First-principles data

Compound & Symmetry & experiment & Functional & V/N [A^3/atom] \\
\hline
CoSi & Pnma & - & MACE-MPA-0 (machine-learned potential) & 12 \\
Hf$_2$Ni$_2$Ga & P4/mbm & - & r²SCAN & 16 \\
Nb$_5$SiAs$_2$ & I4/mcm & - & GGA-PBEsol & 16 \\
InAl$_3$PSb$_3$ & Pm & - & SevenNet-0 (machine-learned potential) & 29 \\
Ti$_3$RhPt$_2$ & P4/mmm & - & r²SCAN & 15 \\
Bi$_3$PS$_3$ & P2$_1$/m & - & PET-OMat-S (machine-learned potential) & 28 \\
Mg$_2$BiPO$_6$ & Cmcm & Mg2BiPO6 (Pnma): volume 12.25 Å³/atom (diffraction) & r²SCAN & 12 \\
Ti8Al2CN3O2 & Cm & - & GGA-PBEsol & 11 \\
elpasolite Cs$_2$NaUCl$_6$ & - & - & GGA-PBEsol & 32 \\
TiNbAlN & P-6m2 & - & r²SCAN & 14 \\
Pb$_4$SSe$_3$ & C2/m & - & GFN1-xTB (tight binding) & 25 \\
KLiAgVO$_4$ & I-4 & - & r²SCAN & 14 \\
Hf4TeS & Amm2 & - & r²SCAN & 21 \\
Au$_3$Cu$_2$ & Fmmm & - & HSE & 15 \\
Ta$_4$WMo & P4/mmm & - & GGA-PBEsol & 17 \\
InGa$_2$Bi$_3$ & P2/m & - & r²SCAN & 27 \\
Mg$_2$SeTe & R-3m & - & MACE-MPA-0 (machine-learned potential) & 24 \\
Ta$_3$NbPt$_5$ & Imm2 & - & PET-OMat-S (machine-learned potential) & 17 \\
Ti$_{13}$Ni$_2$ & P-1 & - & PET-OMat-S (machine-learned potential) & 16 \\
Rh2Pt & P-3m1 & - & GGA-PBEsol & 14 \\
Y$_3$Pt$_2$PdIn$_2$Sn & Amm2 & - & GGA-PBEsol & 21 \\
Sc5GeTe4 & I4/m & - & PET-MAD-S 1.6 (machine-learned potential) & 25 \\
Nb$_4$CoNi$_5$Al$_2$ & Amm2 & - & r²SCAN+rVV10 & 13 \\
AgPt3Cu2Al10 & Amm2 & - & r²SCAN & 15 \\